Ruddlesden–Popper Sr3Sn2O7 (Cmc2_1, #36); r2SCAN; density: 5.96 g/cm³; energy above competing phases: 0 meV/atom; cohesive energy: 5.23 eV/atom
InSbO4 (P21/c); r2SCAN; lattice thermal conductivity along a at 300 K by the Boltzmann equation in r2SCAN: 20.32 W/(m K); lattice thermal conductivity along b at 300 K by the Boltzmann equation in r2SCAN: 19.18 W/(m K); lattice thermal conductivity along c at 300 K by the Boltzmann equation in r2SCAN: 22.28 W/(m K); free path beyond which half of the heat is carried at 300 K by the Boltzmann equation in r2SCAN: 63.8 nm; mean lattice thermal conductivity with one isotope of each element at 300 K by the Boltzmann equation in r2SCAN: 21.48 W/(m K); share of the heat-carrying phonons' scattering that is by four-phonon collisions at 300 K by the Boltzmann equation in r2SCAN: 4.5 %
orthorhombic Tl2SnO3 (Pnma, #62); Boltzmann equation in r2SCAN; share of the lattice thermal conductivity that is tunnelling between modes at 300 K by the Boltzmann equation in r2SCAN: 15.30 %; ratio of the best direction's lattice thermal conductivity to the worst's at 300 K by the Boltzmann equation in r2SCAN: 7.08; lattice thermal conductivity in its worst direction at 300 K by the Boltzmann equation in r2SCAN: 0.45 W/(m K); mean width of the phonons, as a share of their frequency, at 300 K by the Boltzmann equation in r2SCAN: 5.26 %; mean lattice thermal conductivity in r2SCAN at 300 K: 1.47 W/(m K)
2H beta-GaSe; r2SCAN+rVV10; volume: 25 Å³ per atom [measured: volume 24.24 Å³/atom (diffraction)]